Simulation summary

## AgNO₂ in #44, two-dimensional crystal, 2 layers
optB88-vdW results
electron affinity: 5.58 eV

## WTa(010) surface in #65, 13.7 Å film
DFT-PBEsol results
work function: 4.87 eV

## CrFe2, (10-10) film, about 10 Å thick ({211} on the underlying cubic axes), with Ni for the outermost Fe
DFT-PBE results
remark: doubtful
calculated bandgap: 0.00 eV

## brownmillerite In₂Sr₂O₅ in #46
DFT-PBEsol results
a-axis length: 15.71 angstrom
cell parameter along the b axis: 6.051 angstrom
unit-cell parameter c: 5.817 angstrom
measured: a = 15.84, b = 6.049, c = 5.81 Å (diffraction, on the paper's own axes)

## pyrite PdSe₂, silver at the palladium position, 1 in 8
DFT-PBE results
N(E) within ~0.4 eV of EF: 0.546 states/eV per atom

## β-Sn₃N₄(0001) surface in #176, 3.4 Å film
DFT-PBEsol results
average nearest-neighbor distance ⟨dNN⟩: 2.016 angstrom
z_max − z_min of the slab's atomic positions: 3.027 angstrom
minimum nearest-neighbour distance: 2.002 angstrom

## NiO in Fm-3m, (001) surface, 6.1 Å film
DFT-PBE results
remark: not the ground state
work function: 4.15 eV
measured: NiO (Fm-3m): work function 6.3 eV (photoemission spectroscopy)

## Al₃GaCdZnO₈ in #160, neutral fluorine interstitial, 28-atom cell
HSE06@PBE results
calculated E_gap (HOMO-LUMO): 2.554 eV
total magnetic moment per cell: 1 μB
largest local magnetic moment (spin contribution): 0.369 μB

## YAgCs₂Br₆ in #225, neutral cesium interstitial, 30-atom cell
DFT-PBEsol results
largest atomic shift in the host crystal: 0.666 angstrom

## C in #69, two-dimensional crystal, 2 layers
DFT (LDA) results
work function: 4.51 eV
measured: C (graphene monolayer, P63/mmc): work function 4.4 eV (monolayer, UPS)

## ZnHgSeTe in #160
PBEsol+D3(BJ) results
V/N: 27.4 Å^3/atom

## AlIn₄P₃As₂ in #8
DFT-PBEsol results
remark: without LO-TO splitting
highest optical phonon frequency at Γ: 411 cm-1

## Cu₅Pt in #65
MEAM (force field) results
shear modulus (VRH average): 47.50 GPa
polycrystalline Young's modulus (Hill): 129.1 GPa
ν (Hill average): 0.359
isotropic aggregate VP: 4.346 km s⁻¹
vt (polycrystal): 2.037 km s⁻¹
θD^el: 295.0 K

## HgCd₂S₂Te in #156, neutral cadmium vacancy (next to 1 S and 3 Te), 24-atom cell
DFT-PBEsol results
mean radial displacement of the defect's first coordination shell (positive outward): -0.364 angstrom
largest atomic shift in the host crystal: 0.393 angstrom

## SiP, two-dimensional crystal
PBE+D3(BJ) results
calculated bandgap: 1.90 eV

## tetragonal WSi₂(110) surface in #139, 11.4 Å film
DFT (r2SCAN) results
N(E) within ~0.2 eV of EF: 0.395 states/eV per atom